With HSE06@PBE, we obtain for Ga3PAs2 (Imm2) (strained +3.38% in shear between [010] and [100]) a calculated direct gap E_g,dir of 1.628 eV.
With LDA (VWN), we obtain for a sheet of MoTe2 (+6% biaxial strain in its plane) a calculated direct gap E_g,dir of 0.699 eV.
With DFT-PBEsol, we obtain for C2Si (P3m1) a calculated direct gap E_g,dir of 3.028 eV.
With DFT-HSE06, we obtain for GeSe (P6_3mc) a calculated direct gap E_g,dir of 1.389 eV. When GeSe (Pnma) is measured, the smallest direct gap is 1.15 eV (single crystal, room-temperature absorption).
Calculations on KYTi2O6 (Amm2) with DFT-PBEsol yield a calculated direct gap E_g,dir of 2.789 eV.
Calculations on MgSn3O4 (magnesium tin oxide) (P4mm) with rev-vdW-DF2 yield a calculated direct gap E_g,dir of 1.823 eV.
With HSEsol, we obtain for ordered Hf0.5Ti0.5Se2 (P2_1/m) (remark: doubtful: the step to a band edge, which was taken from another method's bands, may not hold here) a calculated direct gap E_g,dir of 0.833 eV.
With DFT-PBE, we obtain for Pb2GaSbO6 (P4/mmm) (uniaxially strained by +2.25% along [110], zero transverse strain) a calculated direct gap E_g,dir of 0.516 eV.
Calculations on a sheet of Ge4NBr4Cl with HSE06@PBE yield a calculated direct gap E_g,dir of 3.173 eV.
With B3LYP, we obtain for cubic RuTe2 (+3% biaxial strain parallel to (001), zero out-of-plane strain) a calculated direct gap E_g,dir of 1.466 eV.
With PBE+D3(BJ), we obtain for a sheet of InOCl (+2.4% biaxial strain in its plane) a calculated direct gap E_g,dir of 2.647 eV.
With DFT-HSE06, we obtain for CuGaSeTe (Cc) a calculated direct gap E_g,dir of 1.296 eV. Experimentally, CuGaSeTe (I-42d) has a band gap of 1.4 eV (film, optical transmittance and reflectance).
With r2SCAN+D3(BJ), we obtain for ordered Ga0.5Al0.5N (P3m1) a calculated direct gap E_g,dir of 3.533 eV.
Calculations on ordered Sn0.25Si0.25Ge0.5 (I-42d) ((001) biaxial strain, ε = -2%) with DFT-PBE yield a calculated direct gap E_g,dir of 0.206 eV.
With LDA (VWN), we obtain for Hf2TiO6 (hafnium titanium oxide) (P-3m1) a calculated direct gap E_g,dir of 1.885 eV.
Calculations on Dion–Jacobson layered perovskite CsLaNb2O7 (ε_[100] = +2%, uniaxial) with DFT-PBE yield a calculated direct gap E_g,dir of 1.848 eV.